Simulation summary

cesium silver indium chloride double perovskite (space group Fm3̄m, cubic) by DFT-PBEsol => density ρ 4.162 g/cc, mean distance to the closest neighbouring atom 2.773 angstrom, lattice parameter along the a axis 10.38 angstrom, average distance from the In site to its 6 nearest neighbors 2.532 angstrom [experiment: a = 10.481 Å (cubic double perovskite (elpasolite), powder XRD)]
sphalerite zinc(II) selenide, -2% equibiaxial strain in (111) by DFT-PBE => volume per atom 23.0 A^3/atom [experiment: unstrained ZnSe (F-43m): volume = 22.76 Å³/atom (diffraction)]